Computed values

formula; space group; case; method; result; expt.
HfVAlC; P-6m2; P3m1 order with 0% unlike pairs; MACE-MPA-0 (machine-learned potential); "shear modulus (Hill average) 100.3 GPa; Young's modulus (Hill average) 248.7 GPa; highest zone-centre vibration of the computed cell 540.9 cm⁻¹; energy relative to the P-3m1 order with 0% unlike pairs -8.566 meV/atom"; -
ordered Ga0.25Sc0.75N; P-43m; -; PET-OMAD-S (machine-learned potential); "shear modulus (Hill average) 49.34 GPa; Young's modulus (Hill average) 133.3 GPa; elastic constant C11 191.2 GPa; elastic constant C12 127.3 GPa; elastic constant C44 66.04 GPa"; -
TiSn4S10; P-3m1; -; MACE-MPA-0+D3(BJ) (machine-learned potential); "shear modulus (Hill average) 26.29 GPa; Young's modulus (Hill average) 65.91 GPa; elastic constant C11 141.0 GPa; elastic constant C12 45.61 GPa; elastic constant C13 14.89 GPa; elastic constant C33 44.15 GPa"; -
Fe9CoPd2; P4/mmm; -; MACE-MPA-0 (machine-learned potential); "shear modulus (Hill average) 69.73 GPa; Young's modulus (Hill average) 185.3 GPa; elastic constant C11 303.5 GPa; elastic constant C12 77.49 GPa; elastic constant C13 162.2 GPa; elastic constant C33 216.7 GPa"; -
KLaCo2O6; P4/mmm; -; MACE-MPA-0 (machine-learned potential); "shear modulus (Hill average) 50.40 GPa; Young's modulus (Hill average) 134.3 GPa; elastic constant C11 205.6 GPa; elastic constant C12 75.09 GPa; elastic constant C13 113.5 GPa; elastic constant C33 188.5 GPa"; -
Cu; -; -; SevenNet-l3i5 (machine-learned potential); "shear modulus (Hill average) 40.23 GPa; Young's modulus (Hill average) 111.1 GPa; elastic constant C11 182.4 GPa; elastic constant C12 141.7 GPa; elastic constant C44 63.23 GPa; Poisson's ratio (Hill average) 0.381"; shear modulus 45 GPa (291 K), Young's modulus 124 GPa (fcc), C11 169 GPa (fcc), C12 121.4 GPa (single crystal, 300 K), C44 75.7 GPa (fcc), Poisson's ratio 0.35 (fcc, 293 K)
HfSi3C4; P3m1; -; SevenNet-0 (machine-learned potential); "shear modulus (Hill average) 68.84 GPa; Young's modulus (Hill average) 185.9 GPa; elastic constant C11 347.4 GPa; elastic constant C12 138.7 GPa; elastic constant C13 130.9 GPa; elastic constant C33 362.7 GPa"; -
hexagonal CdS; -; -; DFT-PBEsol; "shear modulus (Hill average) 17.32 GPa; Young's modulus (Hill average) 47.52 GPa; elastic constant C11 85.99 GPa; elastic constant C12 52.67 GPa; elastic constant C13 45.37 GPa"; shear modulus 15 GPa (hexagonal, polycrystal, 293 K), Young's modulus 42 GPa (hexagonal, 293 K, polycrystal average from single-crystal data), C11 84.31 GPa (hexagonal, single crystal, 298 K), C12 53.34 GPa, C13 51 GPa
ordered MgSn0.5Ge0.5O3; R3; -; rigid-ion Morse (force field); "shear modulus (Hill average) 78.96 GPa; Young's modulus (Hill average) 204.3 GPa; elastic constant C11 328.7 GPa; elastic constant C12 130.4 GPa; elastic constant C13 85.15 GPa; elastic constant C33 251.3 GPa"; -
CuGaSTe; Amm2; -; PET-MAD-S 1.6 (machine-learned potential); "shear modulus (Hill average) 24.23 GPa; Young's modulus (Hill average) 64.16 GPa; highest zone-centre vibration of the computed cell 343.8 cm⁻¹; energy relative to the I212121 order 69.38 meV/atom"; -
RbCdSb; P4/nmm; on the lattice of KCdSb; PET-OMAD-S (machine-learned potential); "shear modulus (Hill average) 12.34 GPa; Young's modulus (Hill average) 32.69 GPa; elastic constant C11 54.86 GPa; elastic constant C12 15.68 GPa; elastic constant C13 22.48 GPa; elastic constant C33 48.28 GPa"; -
SnSe2; I-42d; -; PET-OMat-S (machine-learned potential); "shear modulus (Hill average) 5.78 GPa; Young's modulus (Hill average) 14.09 GPa; elastic constant C11 16.06 GPa; elastic constant C12 -0.98 GPa; elastic constant C13 10.63 GPa; elastic constant C33 21.05 GPa"; -